Calculated properties

According to PBEsol, Gd2Ge2O7 (space group P1) has a cell length a of 6.745 Å, a unit-cell parameter b of 6.755 Å and a unit-cell edge length c of 6.894 Å.
At the r²SCAN+D3(BJ) level, 1T-NbS2 (space group P-3m1) shows a cell length a of 3.372 Å, a unit-cell edge length c of 5.879 Å, a crystal density of 4.504 g/cm^3, a mean distance to the closest neighbouring atom of 2.473 Å and a mean Nb–neighbor distance (6 nearest neighbors) of 2.473 Å. When NbS2 (P-3m1) is measured, a = 3.42, c = 5.938 Å (film, 293 K, synchrotron powder XRD). When NbS2 (phase not stated) is measured, the density is 4.4 g/cm³.
At the r2SCAN level, MgScPd4Sn2 (space group R-3m) shows a cell length a of 4.592 Å, a unit-cell edge length c of 22.51 Å, a crystal density of 8.875 g/cm^3, a mean distance to the closest neighbouring atom of 2.801 Å and a minimum distance between any two atoms of 2.794 Å.
At the r2SCAN level, Ba3LaSn2O9 (space group P-3m1) shows a cell length a of 6.043 Å and a unit-cell edge length c of 7.535 Å.
At the r²SCAN+D3(BJ) level, a titanium substitutional on zirconium (Ti_Zr) in ZrS3 (space group No. 11) (1 in 8) shows a cell length a of 5.119 Å, a unit-cell parameter b of 3.606 Å, a unit-cell edge length c of 8.972 Å, a ⟨d⟩ from the doped site to its 8 NNs of 2.541 Å and a per-atom volume change ΔV/V0 of -1.329 %.
At the r2SCAN level, CsAgBiCl6 (space group No. 5) shows a cell length a of 7.209 Å, a unit-cell parameter b of 11.80 Å, a unit-cell edge length c of 7.676 Å, a crystal density of 3.375 g/cm^3, a mean distance to the closest neighbouring atom of 2.634 Å and a β (conventional cell) of 93.58 °.
According to r2SCAN, Rb2Ag2ZrS2Se2 (space group C2) has a cell length a of 6.174 Å, a unit-cell parameter b of 13.79 Å and a unit-cell edge length c of 6.157 Å.
At the r2SCAN level, Ga3PAs2 (space group No. 6) shows a cell length a of 6.849 Å, a unit-cell parameter b of 3.956 Å and a unit-cell edge length c of 9.686 Å.
According to r2SCAN, a rhodium substitutional on cobalt (Rh_Co) in Heusler TiCo2Al (space group No. 225) (1 in 16) has a cell length a of 5.822 Å, a ⟨d⟩ from the doped site to its 8 NNs of 2.563 Å and a per-atom volume change ΔV/V0 of 1.200 %.
At the r2SCAN level, an indium substitutional on silicon (In_Si) in La3CuAl3Si2 (space group No. 157) (1 in 6) shows a cell length a of 7.304 Å, a unit-cell edge length c of 4.416 Å, a ⟨d⟩ from the doped site to its 9 NNs of 3.123 Å and a per-atom volume change ΔV/V0 of 2.401 %.
At the r2SCAN level, a carbon substitutional on nitrogen (C_N) in InGa3N2As2 (space group No. 35) (1 in 8) shows a cell length a of 7.107 Å, a unit-cell parameter b of 7.434 Å, a unit-cell edge length c of 5.322 Å, a ⟨d⟩ from the doped site to its 4 NNs of 2.077 Å and a per-atom volume change ΔV/V0 of 0.065 %.
According to PBEsol, a germanium substitutional on antimony (Ge_Sb) in USbBi (space group No. 129) (1 in 8) has a cell length a of 4.342 Å, a unit-cell edge length c of 8.568 Å, a ⟨d⟩ from the doped site to its 5 NNs of 3.064 Å and a per-atom volume change ΔV/V0 of -1.282 %.
According to r2SCAN, LiRuPb2O6 (space group No. 14) has a cell length a of 5.457 Å, a unit-cell parameter b of 5.565 Å and a unit-cell edge length c of 9.552 Å.
At the r²SCAN+D3(BJ) level, Bi3SbS2Te4 (space group Pm) shows a cell length a of 7.300 Å, a unit-cell parameter b of 4.242 Å and a unit-cell edge length c of 10.47 Å.
According to r2SCAN, a selenium substitutional on oxygen (Se_O) (site 3 of 4) in Fe2Bi5O12 (space group No. 2) (1 in 24) (remark: not the ground state) has a cell length a of 6.072 Å, a unit-cell parameter b of 7.088 Å, a unit-cell edge length c of 7.496 Å and a ⟨d⟩ from the doped site to its 4 NNs of 2.805 Å.
According to r2SCAN, a nitrogen substitutional on selenium (N_Se) (3-fold site) in LaRh6Se8 (space group No. 148) (1 in 16) has a cell length a of 9.445 Å, a unit-cell edge length c of 11.45 Å, a ⟨d⟩ from the doped site to its 3 NNs of 2.012 Å and a per-atom volume change ΔV/V0 of -1.824 %.
According to r2SCAN, Ag4TeO4S (space group No. 198) has a cell length a of 8.741 Å. In experiments on it, a = 8.626 Å (powder X-ray diffraction).
At the HSE06 level, a fluorine substitutional on oxygen (F_O) in SrCa2TeO6 (space group No. 148) (1 in 18) shows a cell length a of 5.947 Å, a unit-cell edge length c of 14.41 Å and a per-atom volume change ΔV/V0 of 3.060 %.
According to r2SCAN, a carbon substitutional on sulfur (C_S) (site 1 of 2) in 4H-ZnS (space group No. 186) (1 in 16) has a cell length a of 3.781 Å, a unit-cell edge length c of 12.33 Å, a ⟨d⟩ from the doped site to its 4 NNs of 2.056 Å and a per-atom volume change ΔV/V0 of -2.502 %.
At the r2SCAN level, Nb4VGe3 (space group I4/mcm) shows a cell length a of 10.11 Å, a unit-cell edge length c of 5.014 Å, a crystal density of 8.309 g/cm^3, a mean distance to the closest neighbouring atom of 2.611 Å and a minimum distance between any two atoms of 2.507 Å.
According to r2SCAN, Se substituting for O in Mg2GeO4 (space group Fd-3m) (1 in 32) has a cell length a of 8.345 Å, a mean dopant–nearest-neighbour distance of 2.179 Å and a per-atom volume change ΔV/V0 of 3.573 %.
At the r2SCAN level, a cobalt substitutional on nickel (Co_Ni) in HfNi2As2 (space group No. 164) (1 in 12) shows a cell length a of 3.929 Å, a unit-cell edge length c of 5.903 Å, a ⟨d⟩ from the doped site to its 4 NNs of 2.290 Å and a per-atom volume change ΔV/V0 of -0.203 %.
According to r2SCAN, MgCdSTe (space group No. 24) has a cell length a of 6.146 Å, a unit-cell parameter b of 6.153 Å and a unit-cell edge length c of 12.20 Å.
At the PBEsol level, a manganese substitutional on cobalt (Mn_Co) (next to 12 Co) in Co21B6Ge2 (space group No. 225) (1 in 21) shows a cell length a of 10.28 Å, a ⟨d⟩ from the doped site to its 12 NNs of 2.444 Å and a per-atom volume change ΔV/V0 of -0.544 %.
At the r2SCAN level, Ir substituting for Si in Co3Si (space group P63/mmc) (1 in 6) shows a cell length a of 4.910 Å, a unit-cell edge length c of 3.945 Å, a ⟨d⟩ from the doped site to its 12 NNs of 2.463 Å and a per-atom volume change ΔV/V0 of 1.687 %.
At the HSE06 level, Al2AsSb (space group Fdd2) shows a cell length a of 8.380 Å, a unit-cell parameter b of 8.381 Å, a unit-cell edge length c of 11.80 Å, a crystal density of 4.016 g/cm^3, a mean distance to the closest neighbouring atom of 2.521 Å and a mean As–neighbor distance (4 nearest neighbors) of 2.477 Å.
According to r2SCAN, Sc2Se3 (space group No. 163) has a cell length a of 6.688 Å and a unit-cell edge length c of 12.73 Å.
At the r2SCAN level, Sc6GaN7 (space group No. 12) shows a cell length a of 10.44 Å, a unit-cell parameter b of 3.158 Å and a unit-cell edge length c of 9.495 Å.
At the r2SCAN level, Cd substituting for In in Mg2Y3In (space group P-3m1) (16.7% Cd) shows a cell length a of 5.347 Å, a unit-cell edge length c of 6.559 Å, a ⟨d⟩ from the doped site to its 8 NNs of 3.258 Å and a per-atom volume change ΔV/V0 of 0.051 %.
According to r2SCAN, a cadmium substitutional on copper (Cd_Cu) (next to 8 Al and 3 Ni) in Ni2Cu4Al9 (space group No. 164) (1 in 12) has a cell length a of 4.112 Å, a unit-cell edge length c of 14.78 Å, a ⟨d⟩ from the doped site to its 11 NNs of 2.709 Å and a per-atom volume change ΔV/V0 of 1.788 %.
At the r2SCAN level, Ga7AlAs8 (space group No. 156) shows a cell length a of 3.996 Å and a unit-cell edge length c of 26.35 Å.
At the r2SCAN level, a titanium substitutional on platinum (Ti_Pt) in fct CoPt (1 in 16) (remark: doubtful) shows a cell length a of 2.671 Å, a unit-cell edge length c of 3.737 Å, a ⟨d⟩ from the doped site to its 12 NNs of 2.650 Å and a per-atom volume change ΔV/V0 of -0.085 %.